First-principles data

Formula	Symmetry	Case	Theory	Cell volume per atom [Å³/atom]	measured
Mn3FeSi4 (manganese iron silicide)	R3	+1% uniaxial strain along [0001]	MACE-MPA-0 (machine-learned potential)	11.6	-
B4N3Sb	Imm2	-	PBE+D3(BJ)	13.3	-
GaAl4P3As2	Imm2	-	CHGNet 0.3.0 (machine-learned potential)	21.8	-
hafnium silicate	P2	-	SevenNet-l3i5+D3(BJ) (machine-learned potential)	16.8	HfSiO4 (I41/amd): volume = 10.73 Å³/atom (diffraction)
Ag4CuNiSb2	Pmm2	-	PBE	17.9	-
FeTa2O6	P42/mnm	-	PET-OMat-S (machine-learned potential)	12.0	volume = 11.58 Å³/atom (diffraction)
ScPb2SbO6	Imm2	-0.8% biaxial strain in the (100) plane	LDA	13.1	-
L12 PdAu3	-	-1.5% uniaxial strain along [001]	PET-OMat-S (machine-learned potential)	17.2	-
CaGa2As2	R-3m	-	PET-OMAD-S (machine-learned potential)	22.6	-
L10 NiZn	-	+3% biaxial strain in the (001) plane	PBEsol	11.4	unstrained NiZn (P4/mmm): volume = 12.19 Å³/atom (diffraction)
HfNi2Si2 (hafnium nickel silicide)	I4/mmm	+1% uniaxial strain along [001]	PBEsol	13.3	-
CdZn2Te3 (cadmium zinc telluride)	P3m1	-	r2SCAN	30.5	-
SnSi2Ge3	Imm2	+0.5% uniaxial strain along [001]	SevenNet-0 (machine-learned potential)	24.1	-
InGa2As3 (indium gallium arsenide)	Imm2	+3% uniaxial strain along [001]	PBE	25.9	-
Sn2Ge3Se5	C2/m	-1% biaxial strain in the (001) plane	PET-OMAD-S (machine-learned potential)	23.1	-
GeS	R3m	+2% uniaxial strain along [0001]	MACE-MPA-0 (machine-learned potential)	21.2	unstrained GeS (Pnma): volume = 20.48 Å³/atom (diffraction)